DFT results

Compound	Symmetry	System	experimental value	Functional	Remark	Result
YSc2InN4	Cm	+1.5% uniaxial strain along [100]	-	PBE	-	orientationally averaged effective hole mass (harmonic average) 0.424 m₀
germanium-IV	-	at 4 GPa	Ge (Fd-3m) at ambient pressure: volume = 22.64 Å³/atom (298 K, diffraction)	LDA	-	mean atomic volume 20 Å³/atom
Hf5CN4	R-3m	-0.8% biaxial strain in the (0001) plane	-	PBEsol	-	mean atomic volume 11 Å³/atom
LiRuZn2	Fm-3m, #225	-	-	r²SCAN	-	near-Fermi-level density of states (DOS, window half-width ≈ 0.2 eV) 0.415 states/eV per atom; Fermi velocity averaged over the Fermi surface 5.611 10⁵ m/s
Ni2PI	Cm, #8	-	-	PBE+SOC	-	near-Fermi-level density of states (DOS, window half-width ≈ 0.2 eV) 0.664 states/eV per atom
InTe	C2/m	-	-	PET-MAD-S 1.6 (machine-learned potential)	doubtful: it includes the strain energy of another functional's geometry	ΔE relative to R3m 65.09 meV per atom
Co2Pt2GeSi3	Pm, #6	-	-	SevenNet-l3i5 (machine-learned potential)	-	B0 165 GPa
TiZr3O8	P2/m	-	-	HSE06	-	calculated energy band gap 4.0 eV
MnP-type PtGe	Pnma	+2.4% shear strain between [001] and [100]	unstrained PtGe (Pnma): band gap = 0 eV (a metal, no gap)	PBE	-	calculated energy band gap 0.0 eV
NbSSe	R3m, #160	-0.8% biaxial strain in the (0001) plane	-	PBE+D3(BJ)	-	mean atomic volume 19 Å³/atom
YScInN3	P3m1, #156	-	-	GW (G0W0 from PBE)	-	calculated min. direct gap 2.861 eV
Li4NaF5	I4/mmm	on the lattice of Li4AgF5	-	PBEsol	-	calculated energy band gap 6.8 eV
RbCaBr2I	Pmma	on the lattice of CsCaBr2I	-	AM05	-	lowest optical phonon frequency at Γ (imaginary shown as negative) -29.98 cm⁻¹
hcp metallic silver	P63/mmc, #194	started as hcp	Ag (fcc, Fm-3m): bulk modulus = 100 GPa (commercial purity)	PBEsol	-	B0 117 GPa
WMo3S3Se5	P3m1	-	-	PBE+D3(BJ)	-	a-axis lattice constant 3.229 Å; cell length c 24.98 Å; mass per unit volume 7.091 g cm⁻³; nearest-neighbor distance averaged over all atoms 2.467 Å; shortest bond length from Se to its first coordination sphere 2.517 Å; longest Se bond length in the first coordination shell 2.535 Å
ThGa2	P6/mmm, #191	+1.5% biaxial strain in the (0001) plane, other dimensions held	unstrained ThGa2 (Cc type, tetragonal, I41/amd): band gap = 0 eV (a metal, no gap)	PBEsol	-	calculated energy band gap 0.0 eV